First-principles data

Y5Ag2Ga2 in Cmce, #64 was studied in DFT-r2SCAN, where its average atomic basin volume of yttrium from Bader analysis equals 18.2 Å³, its average atomic basin volume of silver from Bader analysis equals 36.8 Å³ and its average atomic basin volume of gallium from Bader analysis equals 32.1 Å³. Y2Pd4CuGa3 in P-4m2, #115 was studied in DFT-r2SCAN, where its Im ε_inter at ħω = 0.5 eV equals 98, its Im ε_inter at ħω = 0.75 eV equals 55, its Im ε_inter at ħω = 1 eV equals 40, its Im ε_inter at ħω = 1.25 eV equals 27, its Im ε_inter at ħω = 1.5 eV equals 18 and its Im ε_inter at ħω = 2 eV equals 11. Within r2SCAN + SOC, NaBaCrF6 in P312 is found to have an orbital magnetic moment of chromium with spins along c of -0.027 μ_B and a Cr orbital magnetic moment (spin quantization axis along [1 −1 0]) of -0.027 μ_B. HfSb in P63/mmc was studied in DFT-r2SCAN, where its electric field gradient V_zz at Hf equals -27.2 ×10²¹ V/m², its quadrupole asymmetry parameter for hafnium equals 0.00, its Hf quadrupolar coupling constant C_Q (absolute value) equals 2217 MHz, its Hf NQR frequency ν_NQR (highest line) equals 475 MHz, its electric field gradient V_zz at Sb equals 1.95 ×10²¹ V/m² and its quadrupole asymmetry parameter for antimony equals 0.00. B20 RuGe was studied in DFT-HSE06, where its computed bandgap equals 0.61 eV. Measurements on RuGe (P213) find a band gap of 0.15 eV (B20 cubic, ceramic, electrical resistivity). Within r2SCAN+rVV10, Bi3SbSe6 in P2_1/m, #11 is found to have an elastic stiffness C11 of 51.2 GPa, an elastic stiffness C12 of 20.9 GPa, an elastic stiffness C13 of 22.2 GPa, an elastic stiffness C22 of 76.4 GPa, an elastic stiffness C23 of 17.3 GPa and an elastic stiffness C33 of 38.7 GPa. Within DFT-r2SCAN, Rh2Zn2Si in P4/mbm, #127 is found to have a formation energy per atom of -0.51 eV per atom. Sr2Pd4GaSi3 in P-4m2, #115 was studied in DFT-r2SCAN, where its unscreened plasma frequency equals 4.73 eV, its root-mean-square Fermi velocity equals 5.66 ×10⁵ m/s, its bulk resistivity × electron mean free path equals 12.9 ×10⁻¹⁶ Ω m², its minimum plasma frequency equals 3.60 eV, its Drude plasma energy (maximum over directions) equals 5.21 eV and its ρ_0λ along the best axis equals 10.3 ×10⁻¹⁶ Ω m².